ZrSeH2 [R3m] by HSE06 -> volume per atom 12.2 Å3/atom
Zn2AlBiO6 [R3], -3% biaxial strain in the (11-20) plane, other dimensions held by PBE0 -> theoretical electronic band gap 3.36 eV
GaNbO4 [C2/m], +1.5% biaxial strain in the (010) plane by PET-MAD-S 1.6 (machine-learned potential) -> strain energy Es 4.742 meV atom⁻¹, average in-plane stress (tensile positive) 3.952 GPa
beta-lutetium pyrosilicate, biaxially strained by -3% in the (100) plane by r²SCAN (remark: without LO-TO splitting) -> maximum zone-center phonon frequency (no LO-TO splitting) 1091 1/cm
α-PbO2-type stannic oxide by HSE06 -> volume per atom 11.8 Å3/atom; vs experiment: SnO2 (P42/mnm): volume = 11.91 Å³/atom (diffraction)
Ti3MoSi2 [Fmm2] by PET-MAD-S 1.6 (machine-learned potential) -> polycrystalline transverse sound velocity 4.188 km s⁻¹, Debye temperature ΘD from the average sound velocity 559.1 K
KAuI2 [P63/mmc] by MS2 -> theoretical electronic band gap 3.42 eV
Fe6MnPdB4 [Amm2] by r²SCAN+rVV10 -> net magnetization 1.42 μB per atom
Ga5Al3TeSe7 [P3m1], -1.5% biaxial strain in the (0001) plane by r²SCAN+D3(BJ) -> strain perpendicular to the (0001) plane 0.811 %
Ir4Sb3AsSe4 [R3] by SCAN -> orientationally averaged effective hole mass (harmonic average) 0.387 m_e
PbCd2SeTe2 [Cm] by PBEsol -> heat of formation -0.33 eV per atom
spinel magnesium orthosilicate, biaxially strained by -3.6% in the (001) plane by r²SCAN+D3(BJ) -> volume per atom 8.8 Å3/atom; vs experiment: unstrained Mg2SiO4 (Fd-3m): volume = 9.36 Å³/atom (diffraction)